Simulation summary

1. Mn2SiSe4 olivine, at a temperature of 300 K: r2SCAN meta-GGA lattice thermal conductivity within one 100 nm grain (a) 1.0 W/(m K), lattice thermal conductivity within one 100 nm grain (b) 1.3 W/(m K), lattice thermal conductivity within one 100 nm grain (c) 1.8 W/(m K)
2. rhombohedral HfNbP3O12 [R3c]: HSE06 hybrid DFT electronic permittivity 2.92, refractive index 1.71, birefringence 0.029, reflectance below the gap 0.068, electronic polarisability 23.3 Å³ per formula unit
3. InTe [R3m]: r2SCAN+rVV10 vibrational free energy (50 K) 18 meV/atom, vibrational free energy (100 K) 10 meV/atom, vibrational free energy (200 K) -21 meV/atom, vibrational free energy (298 K) -63 meV/atom, vibrational free energy (600 K) -237 meV/atom, vibrational free energy (1000 K) -528 meV/atom
4. triclinic KMnSe2O8 [P-1]: r2SCAN meta-GGA highest phonon frequency 968 cm-1, highest longitudinal phonon frequency at gamma 968 cm-1, mean phonon frequency 381 cm-1, Debye temperature of the mean phonon frequency 731 K, widest phonon gap 175 cm-1, zero point energy 70.9 meV/atom
5. cubic In3S4 [Fd-3m]: r2SCAN meta-GGA resistivity at 300 K 150.0 μΩ cm
6. triclinic SiAsS [P-1]: r2SCAN+rVV10 vibrational free energy (50 K) 47 meV/atom, vibrational free energy (100 K) 44 meV/atom, vibrational free energy (200 K) 29 meV/atom, vibrational free energy (298 K) 5 meV/atom, vibrational free energy (600 K) -108 meV/atom, vibrational free energy (1000 K) -316 meV/atom
7. monoclinic PdFe2O5 [C2/c]: r2SCAN+U (remark: without LO-TO splitting) highest zone-center phonon frequency 669 cm⁻¹
8. C14 Laves phase Ru2Zr: r2SCAN meta-GGA plasma energy 2.9 eV, root mean square Fermi speed 0.24 ×10⁶ m/s, coupling weighted logarithmic mean phonon energy 15 meV, coupling weighted root mean square phonon energy 18 meV, lambda times mean square phonon energy 270 meV², phonon energy below which half of lambda lies 16 meV
9. monoclinic Y13La3O24 [C2]: r2SCAN meta-GGA (remark: without LO-TO splitting) highest zone-center phonon frequency 582 cm⁻¹
10. orthorhombic Ag2BaGeSe4 [I222], electrons in the conduction band: r2SCAN+SOC (remark: The undoped crystal's own electrons and holes change the coefficient by 10 μV/K or more up to 10¹⁸ per cm³ at 600 K and up to 10¹⁹ at 900 K, and the second set's often at heavier doping and lower temperature too. Those values hang on the gap, and on giving electrons and holes the same relaxation time. r2SCAN usually makes a gap too narrow. HSE06 gives these bands a gap of 0.93 eV) highest power factor over relaxation time (with a coefficient of at least 100 microvolt per K, 300 K) 3.8 ×10¹⁰ W/(m K² s), highest power factor over relaxation time (with a coefficient of at least 100 microvolt per K, 600 K) 12 ×10¹⁰ W/(m K² s)
11. epsilon-GaSe, at a temperature of 600 K: r2SCAN+rVV10 cubic forces at classical thermal displacements percent of harmonic 24, four phonon percent of heat carrying phonons scattering 17, tunnelling percent of conductivity 1
12. monoclinic Cu3Cs4F10 [C2]: r2SCAN meta-GGA mean phonon frequency (Cs) 64 cm-1, mean phonon frequency (Cu) 209 cm-1, mean phonon frequency (F) 245 cm-1
13. monoclinic Ba2PdAs2O8 [C2/m]: r2SCAN meta-GGA mean phonon frequency (Ba) 97 cm-1, mean phonon frequency (Pd) 191 cm-1, mean phonon frequency (As) 324 cm-1, mean phonon frequency (O) 441 cm-1
14. Fr3Fe2Cl9 [P63/mmc]: r2SCAN+U+rVV10 mean on site force constant (Fr) 30 N/m, mean on site force constant (Fe) 153 N/m, mean on site force constant (Cl) 67 N/m
15. orthorhombic HgSO4 [Pmn21]: HSE06 hybrid DFT electronic permittivity 3.29, refractive index 1.81, birefringence 0.095, reflectance below the gap 0.084, electronic polarisability 7.97 Å³ per formula unit [expt.: refractive index = 1.81 (at 589 nm, middle principal value)]
16. Mg6HfS8 [Fm-3m], holes: r2SCAN+SOC Seebeck coefficient at 300 K (doping 1e+18 per cm³) 621 μV/K, Seebeck coefficient at 300 K (doping 1e+19 per cm³) 424 μV/K, Seebeck coefficient at 300 K (doping 1e+20 per cm³) 232 μV/K, Seebeck coefficient at 300 K (doping 1e+21 per cm³) 87 μV/K
17. CeVO4Cl [C2/m], at 600 K: r2SCAN meta-GGA lattice thermal conductivity 1.6 W/(m K), isotopically pure lattice thermal conductivity 1.6 W/(m K), lattice thermal conductivity in 100 nm grains 1.5 W/(m K), lattice thermal diffusivity 0.71 mm²/s, isochoric heat capacity 2.32 MJ/(m³ K), heat capacity weighted anharmonic linewidth percent of frequency 7.8
18. tetragonal SnBa4Sb4 [P42/nmc]: r2SCAN+rVV10 mean phonon frequency (Ba) 74 cm-1, mean phonon frequency (Sn) 129 cm-1, mean phonon frequency (Sb) 88 cm-1
19. rhombohedral Bi2SrTe4 [R-3m]: r2SCAN+rVV10 rms displacement along one axis at 0 K (Sr) 0.045 Å, rms displacement along one axis at 0 K (Bi) 0.038 Å, rms displacement along one axis at 0 K (Te) 0.041 Å
20. tetragonal BeZnSe2 [I-42d], at a temperature of 300 K: r2SCAN meta-GGA median free path (heat carriers) 170 nm, median speed (heat carriers) 2.6 km/s, median lifetime (heat carriers) 61 ps
21. orthorhombic SnGeS2 [Pmc21], at a temperature of 600 K: r2SCAN+rVV10 lattice thermal conductivity (a) 2.2 W/(m K), lattice thermal conductivity (b) 0.91 W/(m K), lattice thermal conductivity (c) 0.74 W/(m K)
22. rhombohedral RhBiSr3O6 [R-3c], at a temperature of 600 K: r2SCAN meta-GGA cubic forces at classical thermal displacements percent of harmonic 22, four phonon percent of heat carrying phonons scattering 9, tunnelling percent of conductivity 28
23. RuSbS [P21/c]: r2SCAN+SOC (remark: The undoped crystal's own electrons and holes change the coefficient by 10 μV/K or more up to 10¹⁹ per cm³ at 900 K, and the second set's often at heavier doping and lower temperature too. Those values hang on the gap, and on giving electrons and holes the same relaxation time. r2SCAN usually makes a gap too narrow. HSE06 gives these bands a gap of 1.49 eV) undoped conductivity over relaxation time (600 K) 0.00043 ×10¹⁸ per Ω m s, undoped conductivity over relaxation time (900 K) 0.025 ×10¹⁸ per Ω m s
24. orthoferrite FeTbO3: PBEsol+U static dielectric constant 26.6 [expt.: static permittivity = 20.5 (orthorhombic perovskite, single crystal, along a, 300 K, infrared reflectivity fit)]
25. monoclinic Ca2Ge3O8 [C2/m], holes: HSE06+SOC highest power factor over relaxation time (300 K) 22 ×10¹⁰ W/(m K² s), highest power factor over relaxation time (600 K) 26 ×10¹⁰ W/(m K² s), highest power factor over relaxation time (900 K) 26 ×10¹⁰ W/(m K² s)
26. rhombohedral MoVF6 [R-3]: HSE06 hybrid DFT electronic permittivity 2.70, refractive index 1.64, birefringence 0.029, reflectance below the gap 0.059, electronic polarisability 9.12 Å³ per formula unit
27. monoclinic LiPr2C2N4F3 [C2/c]: r2SCAN meta-GGA rms displacement along one axis at 0 K (Li) 0.103 Å, rms displacement along one axis at 0 K (Pr) 0.032 Å, rms displacement along one axis at 0 K (C) 0.056 Å, rms displacement along one axis at 0 K (N) 0.063 Å, rms displacement along one axis at 0 K (F) 0.061 Å
28. monoclinic V3Mg2O8 [C2/m], at a temperature of 600 K: r2SCAN+U cubic forces at classical thermal displacements percent of harmonic 21, four phonon percent of heat carrying phonons scattering 10, tunnelling percent of conductivity 26
29. cubic AuSrBaSb [F-43m]: HSE06+SOC undoped conductivity over relaxation time (600 K) 0.0067 ×10¹⁸ per Ω m s, undoped conductivity over relaxation time (900 K) 0.18 ×10¹⁸ per Ω m s
30. orthorhombic MnMg3Te4 [Pmn21]: r2SCAN+rVV10 and HSE06 elastic constant (C44) 10.5 GPa, elastic constant (C55) 10.6 GPa, elastic constant (C66) 12.0 GPa
31. triclinic In2MnF6 [P-1]: r2SCAN+U energy above hull 4 meV/atom, density 5.31 g/cm³
32. tetragonal Ba4RbSb3O [I4/mcm], at a temperature of 600 K: r2SCAN+rVV10 cubic forces at classical thermal displacements percent of harmonic 30, four phonon percent of heat carrying phonons scattering 19, tunnelling percent of conductivity 23